Computed values

r²SCAN+D3(BJ) gives OsO4 (space group I-42m) (at 4 GPa) a volume of 13.2 Å3/atom. Measurements on OsO4 (C2) at ambient pressure find a volume of 16.43 Å³/atom (diffraction).

rSCAN predicts that Au1 Pd2 Zn3 (space group P4/mmm) (remark: doubtful: it relaxed to a cell whose proportions differ from the given one's by over 8%) has a volume of 14.5 Å3/atom.

PBEsol predicts that Ge1 Hf5 N8 (space group R-3m) has a volume of 12.6 Å3/atom.

PET-MAD-S 1.6 (machine-learned potential) gives Ca4 O1 Te3 (space group Pm-3m) a volume of 28.8 Å3/atom.